Task: estimate the PBE result for L12 PtFe3 (Pm-3m).
Answer: bulk modulus B 170 GPa

Q: What does PBE give for rhombohedral sodium niobium oxide (NaNbO$_{3}$) (#160)?
A: The volume per atom is 12.8 Å³/atom.
When NaNbO3 (Pbcm) is measured, the volume is 11.88 Å³/atom (diffraction).

Q: What does PBE give for ZnSiN2 (P3m1) (remark: without LO-TO splitting)?
A: The top zone-centre optical mode is 986 1/cm.

Task: estimate the r²SCAN result for orthorhombic Sr$_{2}$Ca$_{2}$Sb$_{2}$O (#44) (remark: without LO-TO splitting).
Answer: top zone-centre optical mode 353 1/cm

Task: estimate the PBEsol result for GdGaO3 (R3c).
Answer: E$_{form}$ -2.76 eV per atom

Task: estimate the PET-MAD-S 1.6 (machine-learned potential) result for cryolite-type Na$_{3}$InF$_{6}$.
Answer: E$_{form}$ -2.97 eV per atom

Task: estimate the SCAN result for cubic cesium lithium bismuth bromide (Cs$_{2}$LiBiBr$_{6}$) (#225).
Answer: electron effective mass 0.51 mₑ

Task: estimate the HSE06 result for Pb4FeRuTa2O12 (I4/mmm).
Answer: net spin moment 0.30 μ_B/atom

Task: estimate the TASK result for orthorhombic In$_{2}$AlAs$_{2}$Sb (#44) (-1% uniaxial strain along [001]).
Answer: calculated energy gap 1.23 eV

Q: What does optB88-vdW give for rhombohedral Ge$_{2}$BiSb$_{3}$Te$_{8}$ (#160) (-1.5% biaxial strain in the (0001) plane)?
A: The elastic strain energy is 3.150 meV/atom and the average in-plane stress (tensile positive) is -1.016 GPa.

Task: estimate the MACE-MPA-0 (machine-learned potential) result for monoclinic yttrium scandium tantalum oxide (YScTa$_{2}$O$_{8}$) (#5).
Answer: arithmetic mean of the Voigt and Reuss shear moduli 56.39 GPa and Young's modulus E in the Hill approximation 151.0 GPa

Q: What does PET-OMat-S (machine-learned potential) give for tetragonal hafnium titanium carbide (Hf$_{2}$TiC$_{3}$) (#139)?
A: The volume per atom is 11.8 Å³/atom.